DFT results

When MgS (Fm-3m) is measured, the volume is 17.61 Å³/atom (diffraction). r²SCAN gives NiAs-type MgS (P6<sub>3</sub>/mmc, no. 194) a volume of 17.6 Å³/atom. PBEsol predicts that rhombohedral Sc<sub>6</sub>ZnHgN<sub>2</sub> (R32, no. 155) has a volume of 16.7 Å³/atom. r²SCAN gives rhombohedral Zn<sub>2</sub>HfPbO<sub>6</sub> (R3, no. 146) a volume of 11.9 Å³/atom. Experiment gives ScNi2 (Fd-3m) at ambient pressure a volume of 13.84 Å³/atom (diffraction). PET-MAD-S 1.6 (machine-learned potential) predicts that C15 ScNi<sub>2</sub> (P = 2.5 GPa) has a volume of 13.2 Å³/atom. Experiment gives Na2UF6 (P3) a volume of 13.01 Å³/atom (diffraction). SevenNet-l3i5 (machine-learned potential) gives gamma-Na2UF6 a volume of 14.6 Å³/atom. PBEsol predicts that monoclinic Ca<sub>4</sub>In<sub>4</sub>AsP<sub>3</sub> (Pm, no. 6) has a volume of 25.0 Å³/atom. OFR2 predicts that trigonal CaMnF<sub>6</sub> (P312, no. 149) has a volume of 13.3 Å³/atom. PBEsol predicts that tetragonal RbKH<sub>2</sub>I<sub>4</sub> (I422, no. 97) (+1.5% [100] uniaxial strain) has a volume of 35.2 Å³/atom. r2SCAN+D3(BJ) gives triclinic CuClI (P-1, no. 2) (+0.75% [100] uniaxial strain) a volume of 25.8 Å³/atom. PBEsol gives rhombohedral CaCu<sub>4</sub>P<sub>2</sub> (R-3m, no. 166) a volume of 14.4 Å³/atom. MACE-MPA-0+D3(BJ) (machine-learned potential) gives monoclinic NbOBrI<sub>2</sub> (C2/m, no. 12) a volume of 29.6 Å³/atom. When BI3 (P63/m) at ambient pressure is measured, the volume is 38.48 Å³/atom (diffraction). LDA gives hexagonal BI<sub>3</sub> (P6<sub>3</sub>/m, no. 176) (P = 2 GPa) a volume of 30.3 Å³/atom. Experimentally, SrGaBO4 (Pccn) has a volume of 14.18 Å³/atom (diffraction). PBEsol gives orthorhombic SrGaBO<sub>4</sub> (Pnma, no. 62) a volume of 11.6 Å³/atom. r²SCAN gives rhombohedral HgZnO<sub>2</sub> (R-3m, no. 166) a volume of 13.5 Å³/atom. Experimentally, Cu2TiTe3 (C2/m) has a volume of 22.98 Å³/atom (diffraction). optPBE-vdW gives monoclinic Cu<sub>2</sub>TiTe<sub>3</sub> (P2<sub>1</sub>/m, no. 11) a volume of 25.6 Å³/atom. rVV10 predicts that monoclinic C<sub>3</sub>H<sub>6</sub>CrN<sub>2</sub>O<sub>6</sub> (P2<sub>1</sub>/m, no. 11) (P = 1 GPa) has a volume of 9.7 Å³/atom. TM predicts that tetragonal InMoIr<sub>2</sub> (P4/mmm, no. 123) has a volume of 15.6 Å³/atom. PBEsol predicts that tetragonal Cd<sub>2</sub>SeTe (P-4m2, no. 115) (+2% [100] uniaxial strain) has a volume of 31.3 Å³/atom. HSE06 gives rhombohedral YCr<sub>2</sub>AlO<sub>6</sub> (R3, no. 146) (R3 ordered phase, 12% dissimilar pairs) (remark: not the ground state) a volume of 10.3 Å³/atom. r²SCAN gives HfCo6Ge6 (P6/mmm) (+0.8% biaxial strain in the (10-10) plane) a volume of 13.0 Å³/atom. When unstrained ZrSe3 (P21/m) is measured, the volume is 23.89 Å³/atom (diffraction). vdW-DF-C09 predicts that ZrSe3 (P21/m) (+3% biaxial strain in the (001) plane) has a volume of 24.5 Å³/atom. r²SCAN gives orthorhombic Nb<sub>6</sub>Cr<sub>2</sub>Sn (Imm2, no. 44) a volume of 16.9 Å³/atom. r²SCAN predicts that Cs2ScCl5 (P4/mmm) has a volume of 35.5 Å³/atom. HSE06 gives orthorhombic ZrPdSi (Pnma, no. 62) (P = 2 GPa) a volume of 16.1 Å³/atom. PBEsol gives hexagonal CsZnP (P-6m2, no. 187) (-2.4% [1-100] uniaxial strain) a volume of 26.9 Å³/atom. LDA predicts that orthorhombic F (Cmce, no. 64) has a volume of 9.8 Å³/atom. r²SCAN predicts that cubic Ca<sub>6</sub>HfS<sub>8</sub> (Fm-3m, no. 225) (-1.5% [111] uniaxial strain) has a volume of 23.9 Å³/atom. BLYP gives tetragonal SrMnAs (P4/nmm, no. 129) (P = 4.5 GPa) a volume of 21.9 Å³/atom. r2SCAN+rVV10 gives cubic Ca<sub>3</sub>HgO (Pm-3m, no. 221) a volume of 22.1 Å³/atom. PBEsol predicts that orthorhombic Ba<sub>3</sub>HfTi<sub>2</sub>O<sub>9</sub> (Amm2, no. 38) has a volume of 13.3 Å³/atom. As measured, unstrained Bi2Se3 (Pnma) has a volume of 28.11 Å³/atom (diffraction). GFN1-xTB (tight binding) predicts that orthorhombic Bi<sub>2</sub>Se<sub>3</sub> (Pnma, no. 62) (-0.75% [010] uniaxial strain) (remark: doubtful: it relaxed to a cell whose proportions differ from the given one's by over 8%) has a volume of 25.1 Å³/atom. r²SCAN gives tetragonal Cs<sub>2</sub>SnCl<sub>2</sub>At<sub>2</sub> (I4/mmm, no. 139) a volume of 44.2 Å³/atom.